First-principles data

famatinite Cu₃S₄Sb
functional: PBEsol
average volume per atom: 19 A^3/atom
measured: volume 19.55 Å³/atom (diffraction)

tetragonal Au₃Na₅O₄ [I4/mmm]
functional: MACE-MPA-0 (machine-learned potential)
average volume per atom: 17 A^3/atom

orthorhombic NbO₅Ta [Pmm2]
functional: PBEsol
average volume per atom: 14 A^3/atom

gahnite (Al₂O₄Zn)
functional: PBEsol
average volume per atom: 9 A^3/atom
measured: volume 9.46 Å³/atom (diffraction)

monoclinic CNaO₂ [P2₁/c], +1% uniaxial strain along [010]
functional: PET-OMAD-S (machine-learned potential)
average volume per atom: 12 A^3/atom
measured: unstrained CNaO2 (P21/c): volume 11.71 Å³/atom (140 K, diffraction)

trigonal AuGeNiPd [P3m1]
functional: PBEsol
average volume per atom: 15 A^3/atom

trigonal NbReS₂Se₂ [P3m1]
functional: PBE+D3(BJ)
average volume per atom: 19 A^3/atom

trigonal ordered MoSe₀.₅Te₁.₅ [P3m1], -2.25% biaxial strain in the (0001) plane
functional: PBE+D3(BJ)
average volume per atom: 22 A^3/atom

cubic BrNaO₆Sr₂ [Fm3̄m]
functional: PBEsol
average volume per atom: 12 A^3/atom

trigonal Hf₂N₆TiZr₃ [P3m1]
functional: PET-OMAD-S (machine-learned potential)
average volume per atom: 11 A^3/atom

CoC [Pnma]
functional: r2SCAN
average volume per atom: 8 A^3/atom

orthorhombic ordered Sn₀.₅Ge₀.₂₅Si₀.₂₅ [Pmm2], +3% biaxial strain in the (001) plane
functional: LDA
average volume per atom: 27 A^3/atom

1T-HfS₂
functional: PET-OMAD-S+D3(BJ) (machine-learned potential)
average volume per atom: 20 A^3/atom

monoclinic AlCu₄In₃O₈ [P2/m], +0.5% uniaxial strain along [001]
functional: PET-OMAD-S (machine-learned potential)
average volume per atom: 13 A^3/atom

CoAgCu3 [I4mm], -0.8% biaxial strain in the (001) plane
functional: PET-OMat-S (machine-learned potential)
average volume per atom: 13 A^3/atom

orthorhombic KLaO₆Ti₂ [Amm2], +1% uniaxial strain along [100]
functional: MACE-MPA-0 (machine-learned potential)
average volume per atom: 12 A^3/atom

orthorhombic Au₄BiIn₇ [Amm2], +0.8% biaxial strain in the (100) plane
functional: PBE
average volume per atom: 26 A^3/atom

T2-B₂SiV₅, -1% uniaxial strain along [001]
functional: PBEsol
average volume per atom: 11 A^3/atom
measured: unstrained B2SiV5 (I4/mcm): volume 11.38 Å³/atom (diffraction)

orthorhombic N₅Ta₃V₂ [Amm2]
functional: LDA
average volume per atom: 10 A^3/atom

trigonal ordered CdSe₀.₂₅Te₀.₇₅ [P3m1]
functional: PBE
average volume per atom: 35 A^3/atom

tetragonal ordered ZnSe₀.₅S₀.₅ [P4̄m2], +1% biaxial strain in the (001) plane
functional: PBEsol
average volume per atom: 21 A^3/atom

cubic BaO₆SrTiZr [F4̄3m], -2% biaxial strain in the (001) plane
functional: PBE
average volume per atom: 13 A^3/atom

monoclinic GeSiW [Cm], -0.8% uniaxial strain along [001]
functional: PBEsol
average volume per atom: 14 A^3/atom

rhombohedral Li₂NbO₆Ta [R3]
functional: revPBE
average volume per atom: 11 A^3/atom